First-principles data

Q: What does MACE-MPA-0 (machine-learned potential) give for epsilon-Ag3Sn (ε_biax = +2.4% in the (001) plane)?
A: The energy difference ΔE with respect to the unstrained lattice is 4.940 meV per atom and the average in-plane stress (σ_xx + σ_yy)/2 (tensile > 0) is 1.659 GPa.

Q: What does PBE0 give for CsBiSeTe (Pmm2)?
A: The theoretical direct band gap is 1.792 eV.

Task: estimate the DFT-PBEsol result for MgGeN2 (P3m1, #156) (under uniaxial strain of +1.5% in the [0001] direction).
Answer: volume 12 Å^3/atom

Q: What does DFT (r2SCAN) give for BiSbO4 (Cmmm, #65) (at p = 12 GPa)?
A: The lowest zone-centre optic mode frequency (negative when imaginary) is -82.58 cm-1.

Task: estimate the PET-OMAD-S+D3(BJ) (machine-learned potential) result for GaBNP (P3m1, #156) (at p = 5 GPa).
Answer: elastic constant C44 81.16 GPa

Q: What does DFT-PBEsol give for AgIn3As2Se2 (P-4m2, #115) (remark: doubtful)?
A: The Voigt–Reuss–Hill shear modulus is 17.79 GPa, the Young's modulus (Voigt–Reuss–Hill average) is 48.17 GPa, the elastic constant C11 is 84.70 GPa, the elastic constant C12 is 34.41 GPa, the elastic constant C13 is 46.27 GPa and the elastic constant C33 is 70.42 GPa.

Task: estimate the DFT-PBEsol result for Pt6GeSi2 (P-6, #174) (under uniaxial strain of +1% in the [0001] direction).
Answer: density of states N(E) averaged over approximately E_F ± 0.2 eV 0.206 states/eV per atom, energy difference ΔE with respect to the unstrained lattice 0.384 meV per atom and uniaxial stress σ (positive in tension) 0.899 GPa

Q: What does PBE+D4 give for SiC (R-3m, #166)?
A: The volume is 11 Å^3/atom.
When SiC (R3m) is measured, the volume is 10.33 Å³/atom (diffraction).

Task: estimate the MACE-MPA-0 (machine-learned potential) result for HfGeO4 (P-4m2, #115).
Answer: lowest zone-centre optic mode frequency (negative when imaginary) 36.82 cm-1

Q: What does DFT-PBEsol give for YSc2N3 (C2/m) (C2/m order with 50% unlike pairs)?
A: The E_form is -2.0 eV/atom.

Q: What does PBE+D4 give for cubic RbCdF3?
A: The theoretical band gap is 3.1 eV.

Task: estimate the GFN1-xTB (tight binding) result for SiSn (Imm2).
Answer: volume 27 Å^3/atom